Calculated properties

Within r2SCAN, rhombohedral barium rhodium oxide (BaRh4O8) (space group R-3m, No. 166) is found to have a net magnetization of 0.002 T and a spin polarization of the density of states at the Fermi level of -4 %.
tetragonal V-W-Mo compound V4W4Mo (space group I4/mmm, No. 139) was studied in r2SCAN, where its vanadium 3d occupation number per atom equals 3.9, its occupied V 3d band centre relative to E_F equals -1.37 eV, its tungsten 5d occupation number per atom equals 5.0, its occupied W 5d band centre relative to E_F equals -2.49 eV, its molybdenum 4d occupation number per atom equals 5.3 and its occupied Mo 4d band centre relative to E_F equals -2.80 eV.
orthorhombic Ca-Rh-Al compound CaRh2Al10 (space group Cmcm, No. 63) was studied in r2SCAN, where its intraband plasma frequency equals 2.85 eV, its root mean square (RMS) electron velocity on the Fermi surface equals 5.70 ×10⁵ m/s, its resistivity–mean free path product (ρλ) equals 36.1 ×10⁻¹⁶ Ω m², its lowest Drude plasma frequency equals 2.59 eV, its ω_p,max equals 3.00 eV and its product of resistivity and electron mean free path along the most favourable axis equals 34.6 ×10⁻¹⁶ Ω m².
Within r2SCAN, trigonal LuCuSeS (space group P3m1, No. 156) is found to have a cell volume per atom of 21 Å³ per atom.
Within r2SCAN, tetragonal Sc-Zr-Pd compound ScZr2Pd3 (space group P4/mmm, No. 123) is found to have a L* of 78, an a* (CIELAB colour) of 8, a CIELAB b* (+ yellow, − blue) of 32 and a CIELAB chroma C* of 33.
triclinic C15H9N3O2 (space group P-1, No. 2) was studied in r²SCAN+rVV10, where its mean Bader effective charge Q_B of C equals 0.35 e, its mean Bader effective charge Q_B of H equals 0.13 e, its mean Bader effective charge Q_B of O equals -1.21 e and its mean Bader effective charge Q_B of N equals -1.30 e.
tetragonal Tb-Rh-In compound TbRhIn5 (space group P4/mmm, No. 123) was studied in r2SCAN, where its cell volume per atom equals 23 Å³ per atom. In experiments on it, the volume is 22.48 Å³/atom (293 K, diffraction).
monoclinic potassium plutonium oxide (K2Pu2O7) (space group C2/c, No. 15) was studied in r2SCAN, where its formation energy per atom equals -2.6 eV atom⁻¹.
orthorhombic yttrium osmium silicide (Y3Os4Si12) (space group Cmce, No. 64) was studied in r2SCAN, where its mean Bader effective charge Q_B of Y equals 1.76 e, its mean Bader effective charge Q_B of Os equals -1.57 e and its mean Bader effective charge Q_B of Si equals 0.08 e.
tetragonal LaRu2GeP (space group I4mm, No. 107) was studied in r2SCAN, where its calculated band gap equals 0.0 eV.
rhombohedral barium manganese zirconium oxide (Ba4Mn3ZrO12) (space group R-3m, No. 166) was studied in r²SCAN+U, where its energy separation to the next valence band of the same spin equals 0.02 eV.
triclinic C14H15FN2O2S (space group P-1, No. 2) was studied in r²SCAN+rVV10, where its formation energy per atom equals -0.2 eV atom⁻¹.
tetragonal Y-Rh-Ag compound Y2Rh2Ag (space group P4/mbm, No. 127) was studied in r2SCAN, where its Im ε_inter at ħω = 3 eV equals 12 and its Im ε_inter at ħω = 5 eV equals 6.2.
rhombohedral Sr-Pd-Cu-Ga compound SrPd2CuGa4 (space group R-3m, No. 166) was studied in r2SCAN, where its resistivity–mean free path product along the worst axis equals 33.3 ×10⁻¹⁶ Ω m².
tetragonal ordered Hg0.5Zn0.5Se (space group P-4m2, No. 115) was studied in r²SCAN+rVV10, where its bulk elastic modulus equals 60 GPa.
LaYPt2Ga2 (space group P-3m1) was studied in r2SCAN, where its bulk elastic modulus equals 101 GPa.
monoclinic C4H10CaN2O10 (space group C2/c, No. 15) was studied in r²SCAN+rVV10, where its N quadrupolar coupling constant C_Q (absolute value) equals 0.284 MHz and its maximum nitrogen nuclear quadrupole resonance (NQR) frequency equals 0.221 MHz.
tetragonal Ba-Ag-In compound BaAg9In4 (space group I4/mcm, No. 140) was studied in r2SCAN, where its EFG tensor eigenvalue V_zz for Ba equals 0.20 ×10²¹ V/m², its Ba quadrupolar asymmetry parameter η_Q equals 0.00, its Ba quadrupolar coupling constant C_Q (absolute value) equals 1.14 MHz, its maximum barium nuclear quadrupole resonance (NQR) frequency equals 0.568 MHz, its EFG tensor eigenvalue V_zz for In equals -5.21 ×10²¹ V/m² and its In quadrupolar asymmetry parameter η_Q equals 0.14.
rhombohedral thallium praseodymium telluride (TlPrTe2) (space group R-3m, No. 166) was studied in r²SCAN+rVV10, where its avg. Bader vol. (Tl) equals 32.3 Å3, its avg. Bader vol. (Pr) equals 22.4 Å3 and its avg. Bader vol. (Te) equals 45.4 Å3.
Within r²SCAN+rVV10, orthorhombic RbScP2S6 (space group Fdd2, No. 43) is found to have an energy above the hull (EAH) of 11 meV/atom, a cohesive energy E_c of 4.09 eV atom⁻¹ and a D_calc of 2.22 g/cm^3.
triclinic Ag2VO2(AsO4) (space group P-1, No. 2) was studied in r2SCAN, where its first-order pressure coefficient of the electronic gap equals 13.6 meV/GPa, its calculated ∂E_g/∂(ln V) equals -0.73 eV, its calculated V(∂E_g^dir/∂V) equals -0.64 eV and its incompressibility K equals 53.8 GPa.
tetragonal radium actinium palladium oxide (RaAc2PdO5) (space group P4/mbm, No. 127) was studied in HSE06, where its calculated band gap equals 4.2 eV.
tetragonal Ta-Fe-Ru compound Ta5FeRu4 (space group P4/mmm, No. 123) was studied in r2SCAN, where its tantalum 5d occupation number per atom equals 3.8, its occupied Ta 5d band centre relative to E_F equals -3.34 eV, its iron 3d occupation number per atom equals 6.8, its occupied Fe 3d band centre relative to E_F equals -2.42 eV, its ruthenium 4d occupation number per atom equals 7.3 and its occupied Ru 4d band centre relative to E_F equals -3.52 eV.
Within r2SCAN, HfPdAu (space group P4/nmm) is found to have a calculated band gap with SOC of 0.00 eV.
tetragonal Rh-Pd compound RhPd8 (space group I4/mmm, No. 139) was studied in r2SCAN, where its closest Pd–Pd contact distance equals 2.73 Å and its nearest-neighbour bond length d(Rh–Pd) equals 2.74 Å.
tetragonal Sc-Mg-Pd compound ScMg4Pd5 (space group P4/mmm, No. 123) was studied in r2SCAN, where its D(E_F) equals 0.39 per eV per atom.
Within r2SCAN, trigonal Ba3SrSb2O9 (space group P-3m1, No. 164) is found to have an oxygen 2p occupation number per atom of 5.2 and an occupied O 2p band center relative to the valence band maximum of -1.70 eV.
trigonal lutetium fluoride (space group P-3m1, No. 164) was studied in r2SCAN, where its CBM effective mass equals 0.53 m0.
B19 VPt was studied in r2SCAN, where its G-modulus equals 120 GPa, its Young's modulus equals 305 GPa, its Poisson's ratio ν equals 0.27, its D_calc equals 14.2 g/cm^3, its incompressibility K equals 223 GPa and its elastic anisotropy (universal index) equals 0.39.
Within r²SCAN+rVV10, monoclinic La6SnP2Te3 (space group C2/m, No. 12) is found to have an avg. Bader vol. (La) of 24.0 Å3, an avg. Bader vol. (Sn) of 42.2 Å3, an avg. Bader vol. (P) of 34.4 Å3 and an avg. Bader vol. (Te) of 42.9 Å3.
monoclinic Na2Mn2(C2O4)3·2H2O (space group P21/c, No. 14) was studied in r²SCAN+U+rVV10, where its manganese 3d occupation number per atom equals 5.2, its occupied Mn 3d band center relative to the valence band maximum equals -2.11 eV, its hydrogen 1s occupation number per atom equals 0.4, its occupied H 1s band center relative to the valence band maximum equals -8.50 eV, its carbon 2p occupation number per atom equals 1.9 and its occupied C 2p band center relative to the valence band maximum equals -7.47 eV.
Within r2SCAN, hexagonal yttrium scandium copper telluride (Y3Sc3CuTe2) (space group P-62m, No. 189) is found to have a DOS at E_F with SOC of 1.06 per eV per atom.